Computed values

[r2SCANh] TiSi3O8 (Cmmm), -1.6% biaxial strain in the (100) plane: theoretical min. direct gap = 3.371 eV
[DFT-PBE] ZnTlInO4 (R3m): ΔHf = -1.13 eV per atom
[EAM (force field)] TaCo2 (Fd-3m): cell volume per atom = 13.0 Å³/atom; vs experiment: volume 12.59 Å³/atom (diffraction)
[PET-OMat-S (machine-learned potential)] InAlPAs (Pmm2) (remark: without LO-TO splitting): highest-frequency Γ mode without LO–TO splitting = 384 1/cm
[DFT-PBEsol] zinc telluride (ZnTe) (F-43m) (remark: without LO-TO splitting): highest-frequency Γ mode without LO–TO splitting = 186 1/cm; vs experiment: highest zone-centre phonon 176.8 cm⁻¹ (inelastic neutron scattering at room temperature)
[WC] CsHgSbSe3 (Cmc21), +1% biaxial strain in the (100) plane: theoretical min. direct gap = 1.086 eV; vs experiment: unstrained CsHgSbSe3 (Cmcm): band gap 1.6 eV (powder, diffuse reflectance)
[DFT-PBEsol] scandia (Sc2O3) (R-3c) (remark: without LO-TO splitting): highest-frequency Γ mode without LO–TO splitting = 638 1/cm; vs experiment: Sc2O3 (Ia-3): highest zone-centre phonon 669 cm⁻¹ (powder, Raman)
[DFT-r2SCAN] ordered Hf0.5Zr0.5O2 (I-4m2): cell volume per atom = 14.1 Å³/atom